Within r2SCAN+rVV10, TmWO₃(PO₄) (P2₁, No. 4) is found to have a V/N of 12.9 Å³ per atom.
Sr₂CrOsO₆ (I4/m, No. 87) was studied in r2SCAN+U, where its V/N equals 11.9 Å³ per atom.
Na₄MoSe₅ (P1, No. 1) was studied in DFT-r2SCAN, where its V/N equals 26.2 Å³ per atom.
La₂Ni₂Se₅ (Cmc2₁, No. 36) was studied in r2SCAN+rVV10, where its V/N equals 22.8 Å³ per atom.
Fr₆Te₂S (Pnma, No. 62) was studied in r2SCAN+rVV10, where its V/N equals 49.1 Å³ per atom.
Y₄MnFe₃O₁₂ (P2₁/c, No. 14) was studied in DFT-r2SCAN, where its V/N equals 11.2 Å³ per atom.
antifluorite Li2Se (Fm-3m) was studied in DFT-r2SCAN, where its V/N equals 17.9 Å³ per atom. When Li2Se (Fm-3m) is measured, the volume is 18.05 Å³/atom (diffraction).
NbC₆ (R-3m, No. 166) was studied in DFT-r2SCAN, where its V/N equals 8.9 Å³ per atom.